Simulation summary

Task: estimate the DFT-PBEsol result for bismuth on the hafnium site (Bi_Hf) in Sr2HfPtO6 in No. 12 (site fraction 1/4).
Answer: substitutional energy 8.40 eV

Task: estimate the B3LYP result for tungsten on the molybdenum site (W_Mo) (site 1 of 3) in Mo2STe3 in No. 187 (site fraction 1/12).
Answer: computed widest band gap in the vicinity of the Fermi level 0.439 eV and computed HOMO-LUMO gap 0.439 eV

Q: What does BEEF-vdW give for lead on the gallium site (Pb_Ga) in GaSn2Sb in No. 122 (site fraction 1/8) (remark: doubtful: it includes the strain energy of another functional's geometry)?
A: The substitutional energy is 0.63 eV.

Task: estimate the DFT-PBEsol result for a neutral Sn vacancy in Sr2SbSnAs in P-1 (30-atom cell, from the pure elements).
Answer: formation enthalpy 1.19 eV

Q: What does DFT-PBEsol give for Au substituting for Ni in RhNiP in P4/nmm (1 in 8)?
A: The substitutional energy is 2.97 eV.

Q: What does hybrid DFT (HSE06) give for Ca4MgAu in F-43m?
A: The DOS near EF (about ±0.4 eV) is 0.712 states/eV per atom.

Task: estimate the hybrid DFT (HSE06) result for the (110) face of NbW2Ge2Si4 in No. 107 (4.6 Å thin film).
Answer: E_vac − EF 4.51 eV

Task: estimate the r²SCAN+rVV10 result for a neutral vacant tellurium site (Vac_Te) (site 4 of 7) in ScGeSb3Te7 in No. 156 (36-atom supercell).
Answer: avg. 1NN radial relaxation around the defect (+ outward, − inward) -0.006 angstrom and largest host-atom relaxation distance 0.654 angstrom

Task: estimate the DFT (LDA) result for Ru substituting for Zn in Cu2ZnSnS4 in I-42m (1 in 5).
Answer: computed HOMO-LUMO gap 0.000 eV

Task: estimate the PET-OMat-S (machine-learned potential) result for Cs2NaFeH6 in No. 164.
Answer: enthalpy of formation -0.16 eV/atom

Q: What does DFT (r2SCAN) give for NbV2Mo in No. 123?
A: The V/N is 15.0 Å3/atom.

Q: What does WC give for the (10-10) face of BaTlSb in No. 186 (16.7 Å thin film)?
A: The CBM depth below vacuum is 2.37 eV.

Q: What does DFT (r2SCAN) give for a (100) film of VGeSb (about 7 Å thick (on the ordered crystal's own axes), with Ti for the outermost V)?
A: The E_vac − EF is 4.11 eV.

Task: estimate the SCAN+rVV10 result for Mn substituting for Cu in LaNi3Cu2 in P6/mmm (1 in 12).
Answer: DOS near EF (about ±0.4 eV) 0.646 states/eV per atom, spin polarisation in the vicinity of the Fermi level -11.24 %, total magnetic moment per cell 5.181 μ_B and maximum atom-resolved spin moment 3.733 μ_B

Q: What does r²SCAN+D3(BJ) give for the neutral fluorine interstitial (F_i) in Nb2WMoSe8 in No. 187 (36-atom supercell)?
A: The DOS near EF (about ±0.4 eV) is 0.243 states/eV per atom.

Task: estimate the rVV10 result for a sheet of NiC4N2H8O4 in C2/m (2 layers).
Answer: energy of cleavage 0.53 J/m²

Task: estimate the DFT-PBEsol result for a (11-20) film of NaAcTe2 (about 9 Å thick ({110} on the underlying cubic axes)).
Answer: a 7.883 angstrom, lattice parameter b 8.169 angstrom, mean nearest-neighbour distance 3.151 angstrom and geometric thickness (center to center of the outermost atoms) 7.256 angstrom

Q: What does DFT-PBEsol give for ZnHgS2 in Pmc21?
A: The mh* (harmonic average over directions) is 0.210 mₑ and the formation energy referenced to the P63mc phases of ZnS and HgS is 12.48 meV atom⁻¹.

Q: What does HSEsol give for the (100) surface of MgSbSe2I in C2/m (13.2 Å film) (remark: doubtful: it includes the strain energy of another functional's geometry)?
A: The surface energy σ is 0.20 J/m².

Q: What does hybrid DFT (HSE06) give for Ru substituting for Sn in cubic BaSnO3 in Pm-3m (1 in 8) (remark: doubtful)?
A: The computed widest band gap in the vicinity of the Fermi level is 1.626 eV.
In experiments on undoped BaSnO3 (cubic perovskite, Pm-3m), the band gap is 2.95 eV (single crystal, optical transmission).

Q: What does DFT-PBEsol give for the (111) face of Co3Si in No. 221 (11.9 Å thin film)?
A: The magnetic moment is 0.31 μB/atom.

Task: estimate the WC result for germanium on the arsenic site (Ge_As) in K2Ca2PAs in No. 99 (site fraction 1/4).
Answer: total magnetic moment per cell 1 μ_B and maximum atom-resolved spin moment 0.570 μ_B

Q: What does DFT (r2SCAN) give for the (010) surface of La2Cu2O5 in Pbam (10.4 Å film)?
A: The DOS near EF (about ±0.2 eV) is 0.300 states/eV per atom.

Task: estimate the vdW-DF3-opt1 result for the neutral boron interstitial (B_i) in Co8Ge3Si5 in No. 146 (64-atom supercell).
Answer: computed HOMO-LUMO gap 0.000 eV

Task: estimate the DFT (LDA) result for K2CuIrH6 in P-3m1.
Answer: wavenumber of the lowest-lying optical phonon at the Brillouin zone centre (negative if imaginary) -39.95 cm⁻¹

Task: estimate the DFT (r2SCAN) result for the (100) face of CaBiS2Cl in No. 12 (6.6 Å thin film).
Answer: E_vac − E_VBM 5.54 eV

Q: What does vdW-DF-C09 give for Mo substituting for Fe in rhombohedral BiFeO3 in R3c (1 in 6)?
A: The total magnetic moment per cell is 2.062 μ_B and the maximum atom-resolved spin moment is 3.719 μ_B.

Task: estimate the DFT-PBEsol result for Ag3ZnAl6 in No. 164.
Answer: a 2.931 angstrom, unit-cell parameter c 21.67 angstrom, density ρ 5.674 g/cm3, mean nearest-neighbour distance 2.737 angstrom and shortest interatomic contact 2.709 angstrom

Q: What does PET-MAD-S 1.6+D3(BJ) (machine-learned potential) give for Ba2CdAsBi in No. 36?
A: The enthalpy of formation is -1.07 eV/atom.

Task: estimate the DFT-PBEsol result for a (010) film of Mn2Ag2AlS6 (about 10 Å thick (on the ordered crystal's own axes), with O for the outermost S).
Answer: E_vac − EF 5.59 eV

Q: What does DFT (r2SCAN) give for a (10-10) slab of GdPdAl (around 12 Å in thickness)?
A: The computed Eg is 0.00 eV.

Task: estimate the SOGGA result for a neutral vacant hafnium site (Vac_Hf) (16-fold site) in Hf2RuSi2 in No. 12 (30-atom supercell).
Answer: DOS near EF (about ±0.4 eV) 0.527 states/eV per atom